DFT results

Compound & Symmetry & Case & Functional & Result & experimental value \\
\hline
NaBaHfBiO6 & #216 & - & r2SCAN & unit-cell edge length a 8.284 Å; density ρ 7.521 g/cm³; average nearest-neighbor distance 2.233 Å; shortest Hf–X distance (X in the first shell) 2.056 Å; d_max from Hf to its first coordination shell 2.056 Å & - \\
Ta2Mo2S5Se3 & #6 & - & PBE+D3(BJ) & unit-cell edge length a 5.684 Å; unit-cell edge length b 3.281 Å; unit-cell edge length c 12.20 Å; density ρ 6.940 g/cm³; average nearest-neighbor distance 2.453 Å; conventional-cell β 90.31 ° & - \\
h-BN & P63/mmc & - & rev-vdW-DF2 & unit-cell edge length a 2.510 Å; unit-cell edge length c 6.548 Å; density ρ 2.307 g/cm³; average nearest-neighbor distance 1.449 Å & a = 2.51, c = 6.7 Å (hexagonal (B12)), density = 2.27 g/cm³ (h-BN) \\
Al3AsSb2 & #156 & - & r2SCAN & unit-cell edge length a 4.255 Å; unit-cell edge length c 10.44 Å; density ρ 4.054 g/cm³; average nearest-neighbor distance 2.567 Å & - \\
Pb3WO5BrCl & #63 & -1% biaxial strain in the (010) plane & r2SCAN & unit-cell edge length a 5.594 Å; unit-cell edge length b 13.48 Å; unit-cell edge length c 11.08 Å; density ρ 7.956 g/cm³; average nearest-neighbor distance 2.239 Å; shortest Br–X distance (X in the first shell) 3.094 Å & - \\
HfSnS4 & Cmmm & +1.5% biaxial strain in the (001) plane & PBEsol & unit-cell edge length a 8.578 Å; unit-cell edge length b 8.718 Å; unit-cell edge length c 3.676 Å; density ρ 5.139 g/cm³; average nearest-neighbor distance 2.497 Å; shortest S–X distance (X in the first shell) 2.489 Å & - \\
Sc5AlN6 & #12 & - & PBE & unit-cell edge length a 16.33 Å; unit-cell edge length b 3.148 Å; unit-cell edge length c 5.468 Å; density ρ 4.201 g/cm³; average nearest-neighbor distance 2.202 Å; conventional-cell β 109.2 ° & - \\
W3VS8 & #25 & - & PBE+D3(BJ) & unit-cell edge length a 3.152 Å; unit-cell edge length b 11.92 Å; unit-cell edge length c 5.464 Å; density ρ 6.950 g/cm³; average nearest-neighbor distance 2.381 Å; shortest V–X distance (X in the first shell) 2.342 Å & - \\
La3YO6 & #6 & - & r2SCAN & unit-cell edge length a 6.046 Å; unit-cell edge length b 3.878 Å; unit-cell edge length c 6.692 Å; density ρ 6.366 g/cm³; average nearest-neighbor distance 2.346 Å; conventional-cell β 90.22 ° & - \\
CrWVO6 & #113 & - & PBEsol & unit-cell edge length a 4.597 Å; unit-cell edge length c 8.738 Å; density ρ 6.884 g/cm³; average nearest-neighbor distance 1.931 Å; shortest W–X distance (X in the first shell) 1.925 Å; d_max from W to its first coordination shell 1.953 Å & - \\
berlinite (aluminium phosphate) & - & -0.8% biaxial strain in the (0001) plane & PBEsol & unit-cell edge length a 4.947 Å; unit-cell edge length c 11.05 Å; density ρ 2.593 g/cm³; average nearest-neighbor distance 1.569 Å; shortest Al–X distance (X in the first shell) 1.742 Å; d_max from Al to its first coordination shell 1.749 Å & unstrained AlPO4 (berlinite (trigonal), P3121): a = 4.943 Å; unstrained AlPO4 (berlinite, P3121): density = 2.56 g/cm³ \\
Cs2NaGaF6 & Fm-3m & - & PBE & unit-cell edge length a 8.857 Å; density ρ 4.518 g/cm³; average nearest-neighbor distance 2.250 Å & - \\
Cr4MnFeB4 & #83 & -0.75% uniaxial strain along [001] & PBEsol & unit-cell edge length a 5.460 Å; unit-cell edge length c 2.857 Å; density ρ 7.056 g/cm³; average nearest-neighbor distance 2.021 Å; shortest B–X distance (X in the first shell) 1.804 Å; d_max from B to its first coordination shell 1.804 Å & - \\
In2GaAlS6 & #187 & at 1 GPa & PBEsol & unit-cell edge length a 3.932 Å; unit-cell edge length c 15.24 Å; density ρ 4.221 g/cm³; average nearest-neighbor distance 2.419 Å; shortest S–X distance (X in the first shell) 2.270 Å; d_max from S to its first coordination shell 2.645 Å & - \\
4H-silicon carbide & - & - & PBEsol & unit-cell edge length a 3.078 Å; unit-cell edge length c 10.08 Å; density ρ 3.221 g/cm³; average nearest-neighbor distance 1.885 Å; shortest Si–X distance (X in the first shell) 1.883 Å; d_max from Si to its first coordination shell 1.895 Å & a = 3.081, c = 10.085 Å (4H), density = 3.2 g/cm³ (4H) \\
Ge4SSe3 & Pm & - & rev-vdW-DF2 & unit-cell edge length a 4.371 Å; unit-cell edge length b 3.840 Å; unit-cell edge length c 10.88 Å; density ρ 5.087 g/cm³; average nearest-neighbor distance 2.543 Å; conventional-cell β 90.36 ° & - \\
Ga5AlAs6 & #8 & +0.75% biaxial strain in the (001) plane & PBE & unit-cell edge length a 7.110 Å; unit-cell edge length b 12.31 Å; unit-cell edge length c 7.041 Å; density ρ 4.721 g/cm³; average nearest-neighbor distance 2.495 Å; shortest Al–X distance (X in the first shell) 2.484 Å & - \\
GdNi2Si3 & #139 & - & PBE+U & unit-cell edge length a 3.947 Å; unit-cell edge length c 23.81 Å & - \\
NdHoFeSi2 & #12 & - & PBE & unit-cell edge length a 10.69 Å; unit-cell edge length b 4.168 Å; unit-cell edge length c 10.10 Å; conventional-cell β 119.1 ° & - \\
LaCrGe3 & #194 & -3% uniaxial strain along [11-20] & PBE & unit-cell edge length a 6.203 Å; unit-cell edge length c 5.795 Å; density ρ 7.171 g/cm³; average nearest-neighbor distance 2.606 Å; shortest Cr–X distance (X in the first shell) 2.491 Å; d_max from Cr to its first coordination shell 2.525 Å & unstrained LaCrGe3 (P63/mmc): a = 6.2, c = 5.766 Å (295 K, diffraction) \\
AuSbAsCl & #156 & at 2 GPa & PBE & unit-cell edge length a 3.737 Å; unit-cell edge length c 22.67 Å; density ρ 7.795 g/cm³; average nearest-neighbor distance 2.753 Å & - \\
W2Mo2BP & #4 & +0.5% uniaxial strain along [100] & r2SCAN & unit-cell edge length a 5.561 Å; unit-cell edge length b 5.028 Å; unit-cell edge length c 6.291 Å; density ρ 11.82 g/cm³; average nearest-neighbor distance 2.281 Å; shortest W–X distance (X in the first shell) 2.250 Å & - \\
WReSTe3 & #156 & - & PBE+D3(BJ) & unit-cell edge length a 3.352 Å; unit-cell edge length c 13.43 Å; density ρ 9.976 g/cm³; average nearest-neighbor distance 2.618 Å & - \\
SnGeSi2O8 & #6 & -1% biaxial strain in the (010) plane & PBE & unit-cell edge length a 4.372 Å; unit-cell edge length b 2.912 Å; unit-cell edge length c 8.895 Å; density ρ 5.507 g/cm³; average nearest-neighbor distance 1.843 Å; shortest O–X distance (X in the first shell) 1.785 Å & - \\